First-principles data

| formula | space group | system | lab value | theory | remark | result |
|---|---|---|---|---|---|---|
| Al16Ir7Ti6 | Fm-3m | neutral point defect Ti_Al (13-fold site), 29-atom simulation cell | - | DFT (PBE) | - | density of states within about 0.4 eV of the Fermi energy 0.495 states/eV per atom |
| CrAgTe2 | P-3m1 | (11-20) facet, 4.2 Å thin film | - | DFT (PBEsol) | - | net spin moment 0.75 μB per atom |
| AlGa2In3P6 | Cm | point defect Pb_Ga (site 2 of 2), on 1 of 6 sublattice sites | - | DFT (PBEsol) | doubtful | substitution energy E_sub 1.62 eV |
| Ga3PAs2 | I-4m2 | - | - | DFT (PBEsol) | - | volume 21.8 Å³/atom |
| Ruddlesden–Popper TiLaKO4 | - | (100) facet, 9.5 Å thin film | - | DFT (PBEsol) | - | electron affinity χ 1.97 eV |
| Fe2Co4Ni | - | (100) film, about 10 Å thick (on the ordered crystal's own axes) | - | DFT (PBE) | - | density of states within about 0.2 eV of the Fermi energy 1.075 states/eV per atom; spin polarization around the Fermi energy -68.05 %; max. atomic spin moment ms 2.647 μ_B |
| Ge | P6_3/mmc | (0001) facet, 7.4 Å thin film | - | DFT (PBEsol) | - | mean nearest-neighbour (NN) spacing 2.767 Å; height difference between the highest and lowest nuclei in the film 4.358 Å; shortest nearest-neighbor distance 2.767 Å |
| Sb2S3 | R-3m | - | Sb2S3 (Pnma): volume 24.22 Å³/atom (128 K, diffraction) | r2SCAN+D4 | - | volume 24.4 Å³/atom |
| Al9Rh2 | - | slab model of the (001) surface, thickness of about 9 Å, with substitution of the outermost Al by Ru | - | DFT (PBEsol) | - | density of states within about 0.2 eV of the Fermi energy 0.684 states/eV per atom |
| TiSnSr2O6 | P4mm | - | - | SevenNet-l3i5 (machine-learned potential) | - | volume 13.2 Å³/atom |
| MoW2Nb2S10 | Cm | - | - | r2SCAN+D3(BJ) | - | density of states within about 0.4 eV of the Fermi energy 0.332 states/eV per atom |
| Mo | Im-3m | Pb substituting for Mo, 1 in 32 | - | PET-MAD-S 1.6 (machine-learned potential) | - | substitution energy E_sub 1.95 eV |
| Al4RhIr | I4/mmm | - | - | PBE+rVV10L | - | density of states within about 0.4 eV of the Fermi energy 0.362 states/eV per atom |
| 3C-SiC | F-43m | (110) surface, 7.7 Å film, hydrogen-capped | - | DFT (PBE) | - | E_vac − E_VBM 5.13 eV |
| Ti8C5 | R-3m | B substituting for C (site 3 of 3), 1 in 10 | - | SevenNet-l3i5 (machine-learned potential) | - | substitution energy E_sub 1.25 eV |
| In3AlSb4 | P-43m | - | - | DFT (PBEsol) | - | mixing energy relative to InSb and AlSb in the F-43m structure 5.639 meV atom⁻¹ |
| Cu3Au-type LiAu3 | - | point defect Pd_Li, 25% Pd substitution | - | DFT-LDA | - | density of states within about 0.4 eV of the Fermi energy 0.286 states/eV per atom |
| NiPdGe2 | P2_1/m | - | - | DFT (PBE) | - | volume 15.4 Å³/atom |
| YAl2Ge2 | P-3m1 | Sb substituting for Ge, 1 in 12 | - | DFT (PBE) | - | substitution energy E_sub 0.58 eV |
| CsPbBr3 | I4/mcm | (100) surface, 4.2 Å film | CsPbBr3 (orthorhombic perovskite, Pnma): ionisation energy 5.3 eV (polycrystalline film, measured in air, photoelectron spectroscopy in air) | HSE06@PBE | - | E_vac − E_VBM 6.49 eV |
| PtRuRe2Si2 | Pmn2_1 | - | - | DFT (PBEsol) | - | a-axis lattice constant 3.941 Å; unit-cell edge length b 5.852 Å; cell length c 7.090 Å |
| AlScN2 | Pna2_1 | (010) facet, 6.8 Å thin film | - | r2SCAN meta-GGA | - | mean nearest-neighbour (NN) spacing 1.883 Å; height difference between the highest and lowest nuclei in the film 5.232 Å; shortest nearest-neighbor distance 1.798 Å |
| CoAgAs2 | P-3m1 | - | - | SevenNet-l3i5 (machine-learned potential) | - | bulk modulus B 99 GPa |
| NiPtCoFe3 | P3m1 | (11-20) facet, 7.9 Å thin film | - | DFT-LDA | - | density of states within about 0.2 eV of the Fermi energy 1.038 states/eV per atom; spin polarization around the Fermi energy -43.41 %; max. atomic spin moment ms 2.701 μ_B |
| Cd2SeTe | P3m1 | (11-20) facet, 4.5 Å thin film | - | HSE06@PBE | - | electron affinity χ 3.37 eV |
| Zr3CN2 | Immm | (010) facet, 4.6 Å thin film | - | DFT (PBE) | - | density of states within about 0.2 eV of the Fermi energy 0.480 states/eV per atom |
| MoRe2O9 | Cmmm | neutral point defect Mo_Re, relative to the pure elements, supercell of 24 atoms | - | DFT (PBE) | doubtful | defect formation enthalpy ΔHf -1.65 eV |
| NbTaTe8 | P422 | - | - | DFT (PBEsol) | - | mass density 7.570 g/cm³; mean nearest-neighbour (NN) spacing 2.861 Å; a-axis lattice constant 6.476 Å; cell length c 6.772 Å; average distance from Ta to its 8 nearest neighbors 2.862 Å; average distance from Nb to its 8 nearest neighbors 2.861 Å |
| W3MoS6Se2 | Cm | sheet, 2 layers | - | PBE+D3(BJ) | doubtful | electron affinity χ 3.65 eV |
| MnS | Fm-3m | (110) facet, 8.5 Å thin film | - | DFT (PBEsol) | - | density of states within about 0.2 eV of the Fermi energy 0.727 states/eV per atom; spin polarization around the Fermi energy -44.24 %; max. atomic spin moment ms 4.040 μ_B |
| SnZnAs2 | R3m | - | - | r2SCAN meta-GGA | - | a-axis lattice constant 4.154 Å; cell length c 20.34 Å |
| MnS2 | Pnma | - | - | DFT (PBE) | not the ground state | net spin moment 0.86 μB per atom |